First-principles data

BiSbSe3 (R3m, rhombohedral); SevenNet-l3i5+D3(BJ) (machine-learned potential); bulk modulus K 39 GPa
In3Al2GaSe4Te2, atomically thin sheet, uniaxial Δa/a_0 = +0.75%, with a the shortest lattice vector; DFT (PBEsol); hole effective mass m_h* harmonically averaged over directions 0.275 m_0; strain energy per atom 0.300 meV/atom; 2D uniaxial stress σ (positive in tension) 0.407 N/m
Ca3PF3 (Pm-3m, cubic); DFT-LDA; electron effective mass 0.45 m_0
MgZn2-type ZrOs2, 4.5 GPa; r2SCAN meta-GGA; V/N 16.5 Å3/atom; vs lab value: ZrOs2 (P63/mmc) at ambient pressure: volume 16.57 Å³/atom (diffraction)
ordered Ge0.25Si0.75 (P2/m, monoclinic), +2.4% biaxial strain parallel to (001); GW (G₀W₀@PBE) (remark: doubtful: the step to a band edge, which was taken from another method's bands, may not hold here); calculated band gap E_g 0.36 eV
Pb2STe (P4/nmm), at 1.5 GPa; r2SCAN meta-GGA; ΔV/V -2.926 %
Sr2HfTiO6 (Amm2, orthorhombic), +3% biaxial strain parallel to (001); GLLB-SC; electron effective mass 2.73 m_0
ordered Ge0.7Si0.3 (R3m, rhombohedral); GFN1-xTB (tight binding) (remark: doubtful: the gap is so narrow that the bands may be inverted); electron effective mass 0.32 m_0
Fe2CoGa (P4/mmm, tetragonal); DFT (PBE); total magnetic moment per atom 1.53 μ_B/atom; vs lab value: Fe2CoGa (L2_1, Fm-3m): saturation moment per atom 1.27 μB
ScGa2AlO6 (R3, rhombohedral), -1.5% biaxial strain parallel to (0001); DFT (PBE); average of the two in-plane principal stresses (tension taken as positive) -6.702 GPa
Mo3Cr3Si2 (R32, rhombohedral); DFT (PBE); mean density of states in a window of roughly ±0.2 eV centred on E_F 0.659 states/eV per atom
cubic LaAlO3 (Pm-3m), +1.5% uniaxial strain along [110]; DFT (PBEsol); strain energy per atom 2.467 meV/atom; uniaxial stress (tension positive) 5.110 GPa
vacancy-ordered double perovskite Cs2PtCl6 (Fm-3m); HSE06@PBE; calculated band gap E_g 3.41 eV; vs lab value: optical gap 2.16 eV (powder)
GdIr3 (Pm-3m, cubic); r2SCAN meta-GGA; V/N 16.6 Å3/atom
MnAu (Pm-3m), on the lattice of MnPd; DFT (PBE); mean density of states in a window of roughly ±0.4 eV centred on E_F 0.594 states/eV per atom; maximum local spin moment 3.420 μB; vs lab value: unstrained MnAu (distorted CsCl type, P4/mmm): ordered moment 3.5 μB (for Mn)
W3TiS4Te4 (Pm); vdW-DF-C09; mean density of states in a window of roughly ±0.4 eV centred on E_F 0.455 states/eV per atom
Sc2InGa2N5 (R-3m, rhombohedral); PET-MAD-S 1.6 (machine-learned potential); elastic stiffness c44 103.0 GPa; Poisson's ratio (Hill) 0.284; polycrystalline longitudinal sound velocity 7.558 km/s; shear sound speed (polycrystalline) 4.152 km/s; Debye temperature from elastic constants 624.2 K
InAl2As3 (P3m1, trigonal), uniaxially strained by +0.8% along [0001]; PBE0; calculated band gap E_g 2.24 eV
TiO2 (P3221, trigonal); HSEsol; calculated band gap E_g 5.04 eV; vs lab value: TiO2 (phase not stated): band gap 3.1 eV (approximate)
Fe2CoCu (P2/m, monoclinic), +2.4% biaxial strain parallel to (001); CHGNet 0.3.0 (machine-learned potential); V/N 11.8 Å3/atom
AlGaN2 (P4/mmm), -0.5% uniaxial strain along [110]; PBE+D3(BJ); lowest ω_opt(Γ) (< 0 if imaginary) 222.8 1/cm; average high-frequency dielectric constant 6.482; vs lab value: Al0.5Ga0.5N (alloy, P63mc): electronic permittivity 4.4 (film, in the basal plane, infrared ellipsometry)
Mo3RuPd2Si3 (P3m1, trigonal); PET-OMat-S (machine-learned potential) (remark: without LO-TO splitting); highest-frequency Γ mode without LO–TO splitting 320 1/cm
Nb3ZrO8 (I-42m, tetragonal), +1.5% biaxial strain parallel to (110); DFT (PBEsol) (remark: doubtful: the cells may differ in a second way, such as a distortion that only some of them made, so their differences needn't come from the stated change); V/N 10.6 Å3/atom
AuCu3-type YSn3 (Pm-3m, cubic); DFT (PBE); crystal density 7.006 g cm⁻³; mean nearest-neighbour distance 3.341 Å; unit cell dimension a 4.725 Å; mean Sn-site bond distance (CN = 12) 3.341 Å; vs lab value: a = 4.667 Å (experimental value quoted from Kawashima et al.)